With r²SCAN, we obtain for monoclinic Al2 Ga1 P3 in Cm (remark: doubtful: it includes the strain energy of another functional's geometry) a heat of formation of -0.7 eV atom⁻¹.
Calculations on trigonal Cu1 Fe1 O1 S1 in P3m1 with GGA-PBEsol (remark: not the ground state; doubtful: it includes the strain energy of another functional's geometry) yield a heat of formation of -0.5 eV atom⁻¹.
Calculations on triclinic F6 Mn1 Rb3 in P-1 with PBE+U yield a mean atomic volume of 19 A^3/atom.
With rev-vdW-DF2, we obtain for a free-standing 2D crystal of Hf3 S5 Se1 an EA of 5.3 eV.
With PBE+D3(BJ), we obtain for hexagonal Mo1 S4 W1 in P-6m2 ((0001) biaxial strain, ε = +0.5%) an electron band mass of 0.58 m₀.
With GGA-PBEsol, we obtain for 4H-ZnS (remark: without LO-TO splitting) a top zone-centre optical mode of 337 1/cm. In experiments on ZnS (F-43m), the highest zone-centre phonon is 276.9 cm⁻¹ (inelastic neutron scattering at room temperature).
Calculations on tetragonal Al5 Co4 Ni1 in P4/m ((001) biaxial strain, ε = -2.4%) with GGA-PBE yield a net spin moment of 0.1 μB/atom.
With GFN1-xTB (tight binding), we obtain for SnSi3Ge4 in Amm2 (at 2 GPa) a computed band gap of 0.0 eV.
Calculations on a free-standing 2D crystal of Bi2 Te4 Zn1 (in the MnBi2Te4 lattice) with GGA-PBEsol yield an IP of 5.1 eV.
With LDA, we obtain for hexagonal Sb1 Se4 V1 in P-6m2 (uniaxial [11-20] strain of -0.5%) a density of states within about 0.2 eV of the Fermi energy of 0.512 states/eV per atom, a spin polarisation near the Fermi level of -30.68 % and a maximum spin magnetic moment on a single atom of 0.980 μB.
With r²SCAN, we obtain for cubic K2 Nb1 O6 Ta1 in Fm-3m a mean atomic volume of 13 A^3/atom.
With PET-MAD-S 1.6 (machine-learned potential), we obtain for trigonal Al1 B1 Ga1 N3 in P3m1 a heat of formation of -0.9 eV atom⁻¹.
With PET-OMat-S (machine-learned potential), we obtain for cubic Au1 Mg1 Sn1 in F-43m (in the MgCuSn lattice) a Voigt–Reuss–Hill shear modulus of 2.66 GPa, an aggregate Young's modulus Y (VRH) of 7.92 GPa, an elastic modulus C11 of 128.1 GPa, an elastic modulus C12 of 110.2 GPa, an elastic modulus C44 of 0.80 GPa and an isotropic Poisson ratio (VRH) of 0.489.
Calculations on monoclinic Al1 Ga1 In4 N6 in Cm (uniaxial [001] strain of -2%) with PET-OMAD-S (machine-learned potential) yield a mean atomic volume of 14 A^3/atom.
With CHGNet 0.3.0 (machine-learned potential), we obtain for monoclinic Cd1 O8 W2 Zn1 in P2 (uniaxial [010] strain of +2%) a mean atomic volume of 13 A^3/atom.
With GGA-PBE, we obtain for face-centered cubic Rh (at 10 gigapascals) a computed band gap of 0.0 eV. When Rh (Fm-3m) at ambient pressure is measured, the band gap is 0 eV (a metal, no gap).